HSE06 gives tetragonal MnFe3Se4 (P-42m, tetragonal) a density of states within about 0.4 eV of the Fermi energy of 0.001 states/eV per atom and a largest on-site spin moment of 3.804 μB.

LDA predicts that Ge_As in orthorhombic CsKAs2P (Fmmm, orthorhombic) (1 in every 12 substituted) (remark: doubtful) has a net spin magnetization integrated over the cell of 0.491 μB and a largest on-site spin moment of 0.119 μB.

PBEsol gives O_N (site 2 of 6) in trigonal Zr4TiNbN6 (P3m1, trigonal) (1 in every 24 substituted) (remark: doubtful: the cell isn't fully relaxed) an energy of substitution of -1.40 eV.

mBEEF predicts that monoclinic VPdAu (C2/c, monoclinic) has a density of states within about 0.4 eV of the Fermi energy of 0.725 states/eV per atom.

MACE-MPA-0 (machine-learned potential) gives orthorhombic LiCd3Ti4Al4Ga4 (Fmm2, orthorhombic) a vt (polycrystal) of 3.140 km/s and a θD from elastic constants of 407.7 K.

HSE06 gives cubic IrAsSe (P213, cubic) a crystal density of 10.97 g/cc, an average nearest-neighbour interatomic distance of 2.431 Å, a cell parameter a of 5.940 Å and an average nearest-neighbor distance around Se (CN = 4) of 2.481 Å. In the lab, IrAsSe (pyrite type, Pa-3) shows a density of 10.97 g/cm³ (298 K, X-ray density).

r2SCAN predicts that the (100) face of tetragonal Zr2PtSi2 (P4/mbm, tetragonal) (film 6.3 angstroms in thickness) has an E_surf of 1.92 J/m2.

r2SCAN predicts that the (001) face of orthorhombic La2PdAs (Cmcm, orthorhombic) (film 8.7 angstroms in thickness) has an electron work function of 2.89 eV.

PBEsol predicts that the (11-20) face of rhombohedral Zr6AlO (R-3, rhombohedral) (film 8.4 angstroms in thickness) has a density of states within about 0.2 eV of the Fermi energy of 1.123 states/eV per atom.

PBEsol gives the (001) face of orthorhombic NiAl3 (Pnma, orthorhombic) (film 7.2 angstroms in thickness) an electron work function of 4.15 eV.

PBEsol gives rhombohedral Ti3VO6 (R3, rhombohedral) a net magnetization of 0.10 Bohr magnetons per atom.

r2SCAN predicts that the (001) face of monoclinic Pt5Ni7 (C2/m, monoclinic) (film 5.5 angstroms in thickness) has a density of states within about 0.2 eV of the Fermi energy of 0.942 states/eV per atom, a spin polarization near the Fermi level of -57.80 % and a largest on-site spin moment of 1.082 μB.

r2SCAN gives monoclinic Zr2FePtSbAs (Cc, monoclinic) (remark: doubtful) an effective mass of electrons of 2.87 m_e.

OFR2 gives wolframite-type InNbO4 a volume of 12.1 A^3/atom. Experiment gives it a volume of 11.96 Å³/atom (diffraction).

r2SCAN+D3(BJ)-ATM predicts that the (010) face of orthorhombic SrSiO3 (Pna21, orthorhombic) (film 16.9 angstroms in thickness) has an E_surf of 0.70 J/m2.

rev-vdW-DF2 predicts that monoclinic NbW2SSe5 (Cm, monoclinic) has a density of states within about 0.4 eV of the Fermi energy of 0.379 states/eV per atom.

HSE06 gives orthorhombic Y7TaIr6Au2 (Imm2, orthorhombic) (far configuration) a density of states within about 0.4 eV of the Fermi energy of 0.451 states/eV per atom.

WC predicts that Bi_i^{0} in rhombohedral Mg2BiN (R-3m, rhombohedral) (supercell of 28 atoms) has a density of states within about 0.4 eV of the Fermi energy of 0.123 states/eV per atom.

r2SCAN gives a 2D form of PtNb2S6 (remark: doubtful) an electron work function of 5.71 eV.

r2SCAN gives Pb_Sn in rhombohedral Pt2Sn3 (R-3c, rhombohedral) (1 in every 18 substituted) a density of states within about 0.4 eV of the Fermi energy of 0.396 states/eV per atom.

SOGGA predicts that Ga_Zn in monoclinic Zn2Sn2PSb3 (C2, monoclinic) (1 in every 8 substituted) (remark: doubtful: it includes the strain energy of another functional's geometry) has an energy of substitution of 0.20 eV.

PBEsol predicts that Ga_B in rhombohedral MoB3 (R-3m, rhombohedral) (1 in every 24 substituted) has a density of states within about 0.4 eV of the Fermi energy of 0.139 states/eV per atom.

r2SCAN gives tetragonal Ta2Nb5 (I4/mmm, tetragonal) a volume of 18.0 A^3/atom.

HSE06 gives K substituting for La (15-fold site) in La3Cu (Pnma) (1 in 24) an energy of substitution of 1.54 eV.